crystal, symmetry, case, theory, remark, result, experiment
B2 CoAl, "Pm-3m, No. 221", -, PBE, -, lattice constant a 2.851 Å; density 6.155 g/cm³; mean distance to the nearest neighbour 2.469 Å, "a = 2.87 Å (β, cP2), density 6.07 g/cm³ (pycnometric)"
SnSi5, P3m1, -, r2SCAN, -, lattice constant a 3.976 Å; lattice constant c 9.780 Å; density 3.214 g/cm³; mean distance to the nearest neighbour 2.386 Å; shortest distance from Si to its first shell of neighbours 2.340 Å; longest distance from Si to its first shell of neighbours 2.596 Å, -
orthorhombic ordered Sn0.5Ge0.25Si0.25, "Pmm2, No. 25", under biaxial strain of +2% in the (001) plane, LDA, -, lattice constant a 4.277 Å; lattice constant b 4.338 Å; lattice constant c 5.922 Å; density 5.110 g/cm³; mean distance to the nearest neighbour 2.550 Å; shortest distance from Si to its first shell of neighbours 2.484 Å, -
TaNbMo2P4, Pmm2, -, r2SCAN, -, calculated band gap 0.00 eV, -
NbPO5, P4/nmm, -, r2SCAN+rVV10, -, calculated smallest direct gap 3.927 eV, -
tetragonal HfNbN2, "I41/amd, No. 141", -, PBE, -, density 11.07 g/cm³; mean distance to the nearest neighbour 2.225 Å; lattice constant a 4.482 Å; lattice constant c 8.944 Å; mean distance from the Hf site to its 6 nearest neighbours 2.234 Å, -
trigonal CdAl2SnO6, "P-3m1, No. 164", under biaxial strain of -1.5% in the (0001) plane, rev-vdW-DF2, -, lowest optical phonon at the zone centre (negative if imaginary) 54.02 cm⁻¹, -
HfZrSnSe6, -, "2D sheet, under an in-plane biaxial strain of +3%", PBEsol, -, mean distance to the nearest neighbour 2.662 Å; height between the outermost atoms 3.283 Å; shortest distance from Se to its first shell of neighbours 2.617 Å; longest distance from Se to its first shell of neighbours 2.839 Å, -
rhombohedral LaScAl2O6, "R32, No. 155", -, PBEsol, -, lowest optical phonon at the zone centre (negative if imaginary) -203.3 cm⁻¹, -
CeRu2Si2, I4/mmm, -, PBEsol, -, volume 16.6 Å³ per atom, volume 17.15 Å³/atom (diffraction)
tetragonal YOCl, "P4/nmm, No. 129", -, PBE, -, static permittivity 20.3, -
hexagonal BaTiO3, P63/mmc, -, PBE, -, lattice constant a 5.763 Å; lattice constant c 14.05 Å; density 5.750 g/cm³; mean distance to the nearest neighbour 2.154 Å; shortest distance from O to its first shell of neighbours 1.967 Å; longest distance from O to its first shell of neighbours 2.010 Å, "a = 5.74, c = 14.05 Å (hexagonal), density 5.806 g/cm³ (hexagonal)"
La3Ta2N3O4, I-4m2, -2.25% uniaxial strain along [110], PBEsol, -, calculated band gap 0.00 eV, -
tetragonal ordered Zn0.5Cd0.5Te, "P-4m2, No. 115", under biaxial strain of +1.2% in the (001) plane, PBE, -, "energy relative to the unstrained cell 1.382 meV/atom; mean in-plane stress, positive in tension 0.591 GPa", -
monoclinic PdPt3Ge4, "Pm, No. 6", -, PET-OMat-S (machine-learned potential), -, bulk modulus 137 GPa, -
trigonal Fe2PdPt, "P3m1, No. 156", -, EAM (force field), without LO-TO splitting, top optical phonon 273 cm⁻¹, -
W3Ta3PtAg, Pmmm, -2.25% biaxial strain in the (001) plane, vdW-DF, -, density of states within about 0.2 eV of the Fermi level 0.846 states/eV per atom, -
orthorhombic TaMnB2, "Amm2, No. 38", under biaxial strain of +0.75% in the (010) plane, vdW-DF-C09, -, density of states within about 0.2 eV of the Fermi level 0.554 states/eV per atom; mean Fermi velocity 3.041 10⁵ m/s; spin polarisation near the Fermi level 35.48 %; largest spin moment on one atom 1.644 μB, -
tetragonal PtNi2, "I4/mmm, No. 139", uniaxial strain ∥ [110]: +0.8%, MEAM (force field), doubtful: it relaxed to a cell whose proportions differ from the given one's by over 8%, volume 12.5 Å³ per atom, -
cubic Ag3Hg, "Pm-3m, No. 221", constrained to the Ti3Hg lattice, PBE, -, elastic constant C44 47.04 GPa; Poisson's ratio (Hill average) 0.382; longitudinal speed of sound in a polycrystal 3.597 km/s; transverse speed of sound in a polycrystal 1.574 km/s; elastic Debye temperature 202.8 K, -
tetragonal YCoGa5, "P4/mmm, No. 123", -, PBEsol+SOC, -, density of states within about 0.2 eV of the Fermi level 0.292 states/eV per atom, -
cubic NaBeAs, "F-43m, No. 216", -, PBEsol, -, hole mass (harmonic mean over directions) 0.210 m_e, -
monoclinic Rb2TeO3, "C2/m, No. 12", under biaxial strain of -1% in the (010) plane, HSE06@PBE, -, calculated smallest direct gap 4.971 eV, -
trigonal Ga2BP3, "P3m1, No. 156", -, LDA, -, volume 16.9 Å³ per atom, -